We ran rev-vdW-DF2 on tetradymite (Bi2Te2S) and found that its calculated band gap is 0.32 eV. In experiments on Bi2Te2S (R-3m), the band gap is 0.22 eV (polycrystal, from the Seebeck coefficient against temperature).
We ran HSE06 on SrGaInS4 (space group #125) and found that its elastic constant C13 is 14.04 GPa, its elastic constant C33 is 115.6 GPa, its elastic constant C44 is 15.67 GPa, its Poisson's ratio (Hill average) is 0.257, its longitudinal speed of sound in a polycrystal is 3.952 km/s and its transverse speed of sound in a polycrystal is 2.261 km/s.
We ran r²SCAN on GeO2 (space group #14) (on the lattice of TiO2) and found that its lowest optical phonon at the zone centre (negative if imaginary) is 107.7 cm⁻¹, its mean electronic relative permittivity is 4.306 and its long-wavelength refractive index (mean over directions) is 2.075. Measurements on unstrained GeO2 (P42/mnm) find an electronic permittivity of 4.1 (in the basal plane). Measurements on unstrained GeO2 (amorphous) find a refractive index of 1.6 (glass).
When Mn4Fe2GeSi (space group #115) (at 4 GPa) is calculated with r²SCAN (remark: doubtful), the lattice constant a is 4.015 Å, the lattice constant c is 5.695 Å, the density is 7.815 g/cm³, the mean distance to the nearest neighbour is 2.453 Å, the shortest distance from Fe to its first shell of neighbours is 2.447 Å and the longest distance from Fe to its first shell of neighbours is 2.901 Å.
When V2In (space group I4/mmm) (+1.5% uniaxial strain along [001]) is calculated with PET-OMat-S (machine-learned potential), the volume is 16.4 Å³ per atom.
When beta-Ga2Se3 is calculated with r²SCAN (remark: without LO-TO splitting), the highest zone-center phonon frequency is 288 cm⁻¹.
We ran PBEsol0 on AlBN2 (space group #156) (at 4 GPa) and found that its calculated band gap is 6.19 eV.
We ran HSE06 on perovskite KZnF3 (space group #221) (at 10 GPa) and found that its volume is 12.3 Å³ per atom. Experimentally, KZnF3 (Pm-3m) at ambient pressure has a volume of 13.29 Å³/atom (diffraction).
We ran HISS on cubic CaGeO3 perovskite and found that its lowest optical phonon at the zone centre (negative if imaginary) is 143.9 cm⁻¹.
We ran HSEsol+SOC on Hf2MoAl3 (space group #166) and found that its density of states within about 0.2 eV of the Fermi level is 0.478 states/eV per atom.
We ran r²SCAN on Sr2SnO3F2 (space group P4/nmm) and found that its lowest optical phonon at the zone centre (negative if imaginary) is 34.06 cm⁻¹, its mean electronic relative permittivity is 3.064, its long-wavelength refractive index (mean over directions) is 1.750 and its birefringence (extraordinary less ordinary index) is -0.060.
When BaAgI2Br (space group C2) is calculated with PET-OMat-S (machine-learned potential), the volume is 40.6 Å³ per atom.
When V2MoAl (space group #40) is calculated with PBEsol (remark: without LO-TO splitting), the highest zone-center phonon frequency is 364 cm⁻¹.
When Ba3S2Se (space group P-3m1) is calculated with GLLB-SC, the hole mass (harmonic mean over directions) is 0.683 m_e.
We ran r²SCAN on Pb5C4Ge (space group #119) (-0.5% biaxial strain in the (001) plane) and found that its lowest optical phonon at the zone centre (negative if imaginary) is 29.66 cm⁻¹.
When K2NiF4-type Sr2VO4 (+1% biaxial strain in the (001) plane) is calculated with PBEsol (remark: without LO-TO splitting), the highest zone-center phonon frequency is 547 cm⁻¹. In the lab, unstrained Sr2VO4 (tetragonal K2NiF4-type, I4/mmm) shows a highest zone-centre phonon of 612 cm⁻¹ (ceramic, 13 K, infrared reflectivity).
We ran HSE06 on WNi2Al (space group #194) and found that its calculated band gap is 0.00 eV.
We ran r²SCAN on Ba2CuSi (space group R3m) and found that its density of states within about 0.2 eV of the Fermi level is 0.627 states/eV per atom, its mean Fermi velocity is 3.247 10⁵ m/s, its Drude plasma energy (mean over directions) is 2.327 eV, its Drude plasma energy (in the basal plane) is 2.617 eV, its Drude plasma energy (along c) is 1.598 eV and its resistivity times mean free path, ρλ (mean over directions) is 32.30 10⁻¹⁶ Ω m².
When Sc2B (space group #164) (on the lattice of Sc2C) is calculated with r²SCAN+D3(BJ), the density of states within about 0.2 eV of the Fermi level is 1.263 states/eV per atom and the mean Fermi velocity is 2.307 10⁵ m/s.
We ran vdW-DF-C09 on MnSnS4 (space group #10) (+1.5% shear strain between [010] and [001]) and found that its calculated band gap is 0.00 eV.
When AuPt2Zn (space group I-4m2) (-1% biaxial strain in the (001) plane) is calculated with r²SCAN, the strain normal to the (001) plane is 1.534 %.
When Cu3AsSe4 (space group P-43m) (at 1.5 GPa) is calculated with LDA, the density of states within about 0.2 eV of the Fermi level is 0.383 states/eV per atom.
When Mg5HgO6 (space group #10) is calculated with mTASK, the mean electron effective mass is 0.43 electron masses.
We ran r²SCAN+SOC on Ca2Au (space group #64) (+0.5% uniaxial strain along [100]) and found that its volume is 34.0 Å³ per atom.
We ran MEAM (force field) on TiNi2 (space group Cmcm) (+2% uniaxial strain along [010], other dimensions held) (remark: doubtful: it relaxed to a cell whose proportions differ from the given one's by over 8%) and found that its lowest optical phonon at the zone centre (negative if imaginary) is 121.2 cm⁻¹.
When Au5AgGa (space group #123) is calculated with HSE06 (remark: doubtful), the density of states within about 0.2 eV of the Fermi level is 0.253 states/eV per atom.
We ran r²SCAN on LiNbO3-type MgTiO3 (-1% biaxial strain in the (10-10) plane) and found that its lattice constant c is 13.60 Å, its density is 3.966 g/cm³, its mean distance to the nearest neighbour is 1.883 Å, its shortest distance from O to its first shell of neighbours is 1.844 Å, its longest distance from O to its first shell of neighbours is 2.149 Å and its strain normal to the (10-10) plane is 0.737 %. In experiments on MgTiO3 (LiNbO3-type, R3c), a = 5.077, c = 13.716 Å (quenched from 21 GPa and 1600 °C, measured at ambient pressure, powder X-ray diffraction). In experiments on unstrained MgTiO3 (R-3), the density is 3.91 g/cm³ (single crystal, synthetic crystals, specific gravity).
We ran PBEsol on WC-type NbN (space group #187) (remark: doubtful) and found that its resistivity from phonons at 300 K (in the basal plane) is 27.70 μΩ cm, its resistivity from phonons at 300 K (along c) is 38.75 μΩ cm, its electron-phonon coupling constant λ is 0.101 and its electrons' mean free path at 300 K is 20.20 nm. When NbN (fcc, Fm-3m) is measured, the resistivity is 78 μΩ cm. When NbN (phase not stated) is measured, the resistivity is 58 μΩ cm and the electron–phonon coupling constant is 0.95 (femtosecond pump-probe reflectivity).
When Al4N3As (space group Pmm2) is calculated with MS0, the volume is 12.6 Å³ per atom.
When BaAs2InS4 (space group I222) is calculated with PBEsol, the formation energy is -0.68 eV per atom.
When MoW2N3 (space group #155) is calculated with r²SCAN-L, the density of states within about 0.2 eV of the Fermi level is 0.535 states/eV per atom.
We ran HSE06 on AgHg2AlSe2S2 (space group #8) and found that its calculated band gap is 0.93 eV.